r2SCAN run on orthorhombic AlHf₂Si₂ (No. 71) finished: incompressibility = 148 GPa
r2SCAN+rVV10 run on tetragonal Ag₂Y (No. 139) finished: theoretical density = 8.08 g cm⁻³, E_compound − E_competing phases = -34 meV per atom, atomization energy per atom = 3.87 eV/atom, DOS at the Fermi level = 0.38 per eV per atom
PBEsol run on rhombohedral Ti₃N₂ (No. 167) finished: calculated band gap = 0.0 eV
r2SCAN run on hexagonal NiMgSc (No. 189), (11-20)-oriented surface, without spin polarization finished: surface energy per unit area = 1.2 J m⁻²
HSE06 run on tetragonal Mn₂ZnS₄ (No. 141) (remark: the magnetic order is undecided) finished: maximum local magnetic moment = 3.77 μB, magnetisation μ0M = 0.00 T, energy by which FM order is favored over the best competing order = -50 meV per magnetic atom
r2SCAN run on GdIr3B2 (P6/mmm), (20-21) surface finished: WF = 4.2 eV
r2SCAN+rVV10 run on tetragonal cerium dicarbide (No. 139) finished: magnetic moment = 0.0 μB per atom
r2SCAN run on hexagonal Ga₃Ta₅B (No. 193) finished: elongation of the Wulff shape = 1.12, flatness of the equilibrium crystal shape = 1, proportion of the equilibrium particle surface occupied by the dominant facet type = 43 %, Wulff-averaged surface energy = 2.521 J m⁻², formation energy of a 5 nm nanoparticle = -0.197 eV/atom, degree of sphericity of the equilibrium crystal habit = 0.96
r2SCAN run on trigonal Hg₂Mg₇ (No. 164) finished: formation enthalpy = -0.1 eV/atom
r2SCAN run on PrFe4B4 (P42/n), (210) surface finished: surface energy per unit area = 2.1 J m⁻²
r2SCAN run on kesterite Ag2ZnGeS4 (I-4) finished: shear modulus = 19 GPa, modulus of elasticity = 51 GPa
evGW0 run on orthorhombic MgNa₂Cl₄ (No. 55) finished: calculated band gap = 8.7 eV
HSE06 with spin-orbit coupling where it matters, at 300 K run on cubic PaTlO₃ (No. 221) finished: m*_DOS,e (HSE06) = 2.79 m0
r2SCAN run on tetragonal OsSn₇Ba₂₄O₄₀ (No. 82), without spin polarization finished: formation enthalpy = -2.5 eV/atom
r2SCAN run on TiNbC (P3m1) finished: theoretical density = 6.22 g cm⁻³, E_compound − E_competing phases = 69 meV per atom, atomization energy per atom = 6.86 eV/atom, DOS at the Fermi level = 0.55 per eV per atom
r2SCAN+rVV10 run on triclinic MnCd₃Hg₈Te₁₂ (No. 1) finished: magnetic moment = 0.0 μB per atom
r2SCAN run on tetragonal Ga₉Ru₅Y₂ (No. 139), (103)-oriented surface finished: surface energy per unit area = 1.6 J m⁻²
HSE06 run on rhombohedral InScTe₃ (No. 160) finished: calculated band gap = 0.4 eV
r2SCAN+rVV10 run on rhombohedral ordered SrSe₀.₅S₀.₅ (No. 166) finished: theoretical density = 4.13 g cm⁻³, E_compound − E_competing phases = 6 meV per atom, atomization energy per atom = 4.85 eV/atom
r2SCAN run on tetragonal Ni₃Fe₇ (No. 123) finished: Wulff-averaged surface energy = 2.48 J m⁻², proportion of the equilibrium particle surface occupied by the dominant facet type = 38.4 %, flatness of the equilibrium crystal shape = 1, elongation of the Wulff shape = 1.03, degree of sphericity of the equilibrium crystal habit = 0.95, formation energy of a 5 nm nanoparticle = 0.183 eV/atom
HSE06 run on orthorhombic AlY₃Se₆ (No. 36) finished: calculated smallest direct band-gap energy Eg,dir = 2.62 eV, calculated Eg^SOC = 2.55 eV
DD-RSH-CAM with spin-orbit coupling run on rhombohedral Cd₂HgO₃ (No. 166) finished: offset of the lowest direct gap above the band gap calculated with DD-RSH-CAM = 0.14 eV
r2SCAN run on cubic Cr₄MnZnS₈ (No. 216) finished: incompressibility = 91 GPa
r2SCAN+rVV10 run on monoclinic Re₆CsSe₈I₃ (No. 14) finished: volume = 28 Å^3/atom [lab value: volume = 28.14 Å³/atom (diffraction)]